Computed values

Fr₃HCl₂ (#164) by HSE06 → lattice parameter a 4.940 angstrom, c lattice constant 12.17 angstrom, mass per unit volume 4.785 g/cm^3, average distance from each atom to its closest neighbor 3.470 angstrom
Cu2HfTe3 (C2/m) by HSE06 → lattice parameter a 20.38 angstrom, cell parameter along the b axis 4.088 angstrom, c lattice constant 7.297 angstrom, mass per unit volume 7.591 g/cm^3, average distance from each atom to its closest neighbor 2.624 angstrom, conventional unit-cell parameter β 97.66 deg; vs experimental value: a = 20.188, b = 4.054, c = 7.216 Å (crystal structure determination, on the paper's own axes)
zirconium oxide (Zr₂O) (#136) by r2SCAN → lattice parameter a 5.404 angstrom, c lattice constant 3.293 angstrom, mass per unit volume 6.852 g/cm^3, average distance from each atom to its closest neighbor 2.210 angstrom
Co2SiGe (Cm), -1.6% uniaxial strain along [001] by r2SCAN → lattice parameter a 11.25 angstrom, cell parameter along the b axis 3.692 angstrom, c lattice constant 4.753 angstrom, mass per unit volume 7.481 g/cm^3, average distance from each atom to its closest neighbor 2.331 angstrom, d_min(Si–first shell) 2.315 angstrom